We ran EAM (force field) on Au3Cu5 (Cmmm, orthorhombic) ((001) biaxial strain, ε = -2.4%) and found that its lowest optical phonon at the zone centre (negative if imaginary) is 52.63 cm⁻¹.
When CaAgSCl (R-3m, rhombohedral) is calculated with r²SCAN+D3(BJ) (remark: without LO-TO splitting), the top optical phonon is 306 cm⁻¹.
When GaAl2N3 (I4/mmm, tetragonal) ((001) biaxial strain, ε = +1.6%) is calculated with r2SCAN, the lattice constant a is 2.947 Å, the lattice constant c is 12.16 Å, the density is 5.212 g/cm³, the mean distance to the nearest neighbour is 2.006 Å, the shortest distance from Ga to its first shell of neighbours is 2.060 Å and the longest distance from Ga to its first shell of neighbours is 2.084 Å.
We ran N12 on MgGe2O5 (Cmcm, orthorhombic) and found that its volume is 10 Å³ per atom.
When LaTi2PdRh (I4mm, tetragonal) is calculated with PBEsol, the elastic constant C33 is 148.1 GPa, the elastic constant C44 is 26.15 GPa, the Poisson's ratio (Hill average) is 0.366, the longitudinal speed of sound in a polycrystal is 4.667 km/s, the transverse speed of sound in a polycrystal is 2.143 km/s and the elastic Debye temperature is 266.0 K.
We ran MACE-MPA-0 (machine-learned potential) on BaCaS2O8 (R-3) and found that its shear modulus (Hill average) is 23.54 GPa, its Young's modulus (Hill average) is 59.78 GPa, its elastic constant C11 is 77.47 GPa, its elastic constant C12 is 30.04 GPa, its elastic constant C13 is 30.99 GPa and its elastic constant C33 is 55.16 GPa.
When YAlGe (P21/m, monoclinic) is calculated with N12, the volume is 20 Å³ per atom. Experiment gives YAlGe (Cmcm) a volume of 20.31 Å³/atom (diffraction).
We ran MACE-MPA-0 (machine-learned potential) on YZn5 (F-43m, cubic) and found that its energy of formation is -0.1 eV per atom.
We ran PET-MAD-S 1.6+D3(BJ) (machine-learned potential) on Cs2K3NaH4Br2 (Amm2, orthorhombic) and found that its volume is 32 Å³ per atom.
We ran rev-vdW-DF2 on Sn3Ge2C (I-4m2, tetragonal) and found that its calculated band gap is 0.0 eV.
When Sr2AgMg (Amm2, orthorhombic) is calculated with PBEsol, the lowest optical phonon at the zone centre (negative if imaginary) is 68.53 cm⁻¹, the electron-phonon coupling constant λ is 0.242 and the electrons' mean free path at 300 K is 10.48 nm.
When CoAgSn4 (P4/mmm, tetragonal) (constrained to the CoCuSn4 lattice) is calculated with MACE-MPA-0 (machine-learned potential) (remark: without LO-TO splitting), the top optical phonon is 194 cm⁻¹.
When ScNbO4 (C2/m, monoclinic) ((001) biaxial strain, ε = +1.6%) is calculated with r2SCAN, the lowest optical phonon at the zone centre (negative if imaginary) is 34.73 cm⁻¹.
We ran r²SCAN+D3(BJ) on Na3LiCu4S4 (C2/m) and found that its hole mass (harmonic mean over directions) is 0.332 m_e and its energy of mixing from NaCuS and LiCuS in the P63/mmc structure is 8.080 meV/atom.
We ran r2SCAN on BeAl2Te2Se2 (P1, triclinic) and found that its mean distance from Se to its 3 nearest neighbours is 2.372 Å.
When KLiMgTe2 (P3m1, trigonal) is calculated with vdW-DF3-opt2, the energy of formation is -1.1 eV per atom.
When ordered Cs0.5K1.5S (P-4m2, tetragonal) is calculated with GAM, the volume is 38 Å³ per atom.
When Sr4GeTeI2 (P2/m, monoclinic) (uniaxial strain ε = +1.5% along [100]) is calculated with r²SCAN+D3(BJ), the calculated band gap is 0.4 eV.
When AgBiO3 (C2/m) is calculated with PBEsol, the highest zone-centre vibration of the computed cell is 510.6 cm⁻¹.
We ran r2SCAN on Y4TiAl5 (P4/mmm, tetragonal) and found that its density is 4.079 g/cm³, its mean distance to the nearest neighbour is 2.994 Å, its lattice constant a is 3.499 Å, its lattice constant c is 17.90 Å and its mean distance from the Ti site to its 8 nearest neighbours is 2.815 Å.
We ran PBEsol on CuBi2VO6 (C2/m, monoclinic) and found that its lowest optical phonon at the zone centre (negative if imaginary) is -102.5 cm⁻¹.
When InRhF6 (R-3, rhombohedral) is calculated with PBEsol, the lowest optical phonon at the zone centre (negative if imaginary) is 135.3 cm⁻¹, the mean electronic relative permittivity is 3.352 and the long-wavelength refractive index (mean over directions) is 1.831.
When Zr2NbCo6Sn3 (Immm, orthorhombic) is calculated with PET-OMat-S (machine-learned potential), the bulk modulus is 150 GPa.
When Al4Ga (I4/m) (on the lattice of Al4Si) is calculated with mBEEF, the calculated band gap is 0.0 eV.